Simulation summary

HfGeO₄ (Pmn2₁) by PBEsol → density 4.923 g/cm³, mean distance to the nearest neighbour 1.828 Å, lattice constant a 3.834 Å, lattice constant b 6.149 Å, lattice constant c 9.017 Å, mean distance from the Ge site to its 5 nearest neighbours 1.855 Å
BiSnSbS₄ (R3m) by r2SCAN+rVV10 → density 5.516 g/cm³, mean distance to the nearest neighbour 2.625 Å, lattice constant a 3.623 Å, lattice constant c 45.89 Å, mean distance from the S site to its 6 nearest neighbours 3.092 Å
WAlCO (P3m1) by PBEsol → density 8.582 g/cm³, mean distance to the nearest neighbour 1.913 Å, lattice constant a 2.992 Å, lattice constant c 5.960 Å, mean distance from the O site to its 4 nearest neighbours 1.949 Å
cubic CdTe, uniaxial [110] strain of -1.2% by r2SCAN → density 5.675 g/cm³, mean distance to the nearest neighbour 2.834 Å, shortest distance from Cd to its first shell of neighbours 2.834 Å, longest distance from Cd to its first shell of neighbours 2.838 Å, mean transverse strain 0.401 % [experimental value: unstrained CdTe (F-43m): density 5.849 g/cm³]
PbHfO3 (Amm2) by PBE → density 9.891 g/cm³, mean distance to the nearest neighbour 2.118 Å, lattice constant a 4.145 Å, lattice constant b 5.869 Å, lattice constant c 5.985 Å, mean distance from the Hf site to its 4 nearest neighbours 2.057 Å
Li₆SiCrO₈ (Pm) by PBE (remark: doubtful) → density 2.450 g/cm³, mean distance to the nearest neighbour 1.747 Å, lattice constant a 4.998 Å, lattice constant b 6.264 Å, lattice constant c 5.405 Å, β of the conventional cell 90.00 °
AsSb (R3m) by PBEsol → density 6.521 g/cm³, mean distance to the nearest neighbour 2.736 Å, lattice constant a 4.063 Å, lattice constant c 10.51 Å, mean distance from the As site to its 6 nearest neighbours 2.941 Å [experimental value: a = 4.066, c = 10.889 Å (single crystal, 295 K, single-crystal X-ray diffraction); AsSb (hexagonal, R-3m): density 6 g/cm³ (298 K)]
AlTa (Pm3̄m) by PBE → density 10.30 g/cm³, mean distance to the nearest neighbour 2.792 Å, lattice constant a 3.224 Å, shortest distance from Al to another atom 2.792 Å
NbBiLi₂O₆ (R3) by PBEsol → density 6.193 g/cm³, mean distance to the nearest neighbour 1.967 Å, lattice constant a 5.223 Å, lattice constant c 14.02 Å, mean distance from the Bi site to its 6 nearest neighbours 2.119 Å
double perovskite InNaCs₂Cl₆, -1.6% (001) biaxial strain by PBEsol → density 3.626 g/cm³, mean distance to the nearest neighbour 2.751 Å, shortest distance from Cl to its first shell of neighbours 2.496 Å, longest distance from Cl to its first shell of neighbours 2.768 Å, strain normal to the (001) plane 0.865 %
Pb2ZrHfO6 (P4mm) by PBEsol → density 9.114 g/cm³, mean distance to the nearest neighbour 2.130 Å, lattice constant a 5.811 Å, lattice constant c 4.210 Å, mean distance from the Hf site to its 5 nearest neighbours 2.047 Å
TiIr2Al3 (P-3m1) by PBE → density 9.351 g/cm³, mean distance to the nearest neighbour 2.654 Å, lattice constant a 2.875 Å, lattice constant c 12.73 Å, mean distance from the Ir site to its 12 nearest neighbours 2.745 Å